Fe5Ga2Ge (I4/mmm, no. 139) was studied in MACE-MPA-0 (machine-learned potential), where its average volume per atom equals 12.3 Å^3/atom.
Within PET-OMAD-S+D3(BJ) (machine-learned potential), C31H19N3 (Cc, no. 9) (-0.5% biaxial strain parallel to (001)) is found to have an average volume per atom of 9.6 Å^3/atom. When unstrained C31H19N3 (Cc) is measured, the volume is 10.31 Å³/atom (102 K, diffraction).
AlHf2NbO8 (I-4m2, no. 119) (-2.4% biaxial strain parallel to (001)) was studied in HSE06, where its average volume per atom equals 11.6 Å^3/atom.
Within PBEsol, In2Al3AsP4 (R3m) (+1.6% biaxial strain in the (0001) plane) is found to have an average volume per atom of 23.3 Å^3/atom.
Within LDA, VPt3 (Pm-3m) is found to have an average volume per atom of 14.3 Å^3/atom. Experiment gives it a volume of 14.49 Å³/atom (diffraction).
Within PBEsol, MnCoP (P-62m) is found to have an average volume per atom of 10.8 Å^3/atom. In the lab, MnCoP (Pnma) shows a volume of 11.64 Å³/atom (diffraction).
NiAl5 (P-3m1, no. 164) was studied in rev-vdW-DF2, where its average volume per atom equals 15.1 Å^3/atom.
Within PBEsol, AmSb (R-3m) is found to have an average volume per atom of 30.1 Å^3/atom. Measurements on AmSb (Fm-3m) find a volume of 30.37 Å³/atom (diffraction).
Within HSEsol, Sc2FeAl4Sn2 (I4/mmm, no. 139) is found to have an average volume per atom of 18.3 Å^3/atom.
Within PBEsol, post-perovskite iron sesquioxide (-2.4% biaxial strain parallel to (010)) (remark: doubtful) is found to have an average volume per atom of 8.4 Å^3/atom. Experiment gives unstrained Fe2O3 (R-3c) a volume of 10.04 Å³/atom (diffraction).
Within r2SCAN+D3(BJ)-ATM, C14H10P2 (P21/c, no. 14) is found to have an average volume per atom of 11.2 Å^3/atom.
ordered Ag2CdSn0.5Ge0.5S4 (Pm, no. 6) was studied in PET-MAD-S 1.6 (machine-learned potential), where its average volume per atom equals 23.8 Å^3/atom.
Within MACE-MPA-0+D3(BJ) (machine-learned potential), B2S3 (diboron trisulfide) (P3121, no. 152) is found to have an average volume per atom of 17.8 Å^3/atom. In experiments on B2S3 (P21/c), the volume is 20.04 Å³/atom (diffraction).
Nb3ZnIn2 (P4/mmm, no. 123) was studied in PET-OMAD-S (machine-learned potential), where its average volume per atom equals 17.8 Å^3/atom.
Within SevenNet-l3i5 (machine-learned potential), SrMnWO6 (P312, no. 149) is found to have an average volume per atom of 13.9 Å^3/atom.
Within r2SCAN, Ba2FeIr4Ge3 (P-4m2, no. 115) is found to have an average volume per atom of 19.8 Å^3/atom.
Within PBEsol, ordered Ti0.5Hf0.5Mn2 (P-3m1, no. 164) is found to have an average volume per atom of 12.8 Å^3/atom.
Within MS-PBEl, Au4AgGa (Cmmm) is found to have an average volume per atom of 16.8 Å^3/atom.
Ga4NP3 (P3m1, no. 156) was studied in PET-OMAD-S (machine-learned potential), where its average volume per atom equals 17.8 Å^3/atom.
Within MACE-MPA-0 (machine-learned potential), ordered Cd0.2Hg0.6Mg0.2Se (Imm2, no. 44) is found to have an average volume per atom of 30.1 Å^3/atom.
NiAg5 (Cmmm, no. 65) was studied in PBEsol, where its average volume per atom equals 15.6 Å^3/atom.
Within CAM-B3LYP, Lu2ScAlO6 (C2/m) is found to have an average volume per atom of 11.1 Å^3/atom.
Within PBEsol, ordered Zr1.5Ti1.5Ir (R32, no. 155) is found to have an average volume per atom of 17.2 Å^3/atom.
AgBiS2 (R3m) was studied in PET-MAD-S 1.6 (machine-learned potential), where its average volume per atom equals 27.4 Å^3/atom. Experimentally, AgBiS2 (P-3m1) has a volume of 22.79 Å³/atom (diffraction).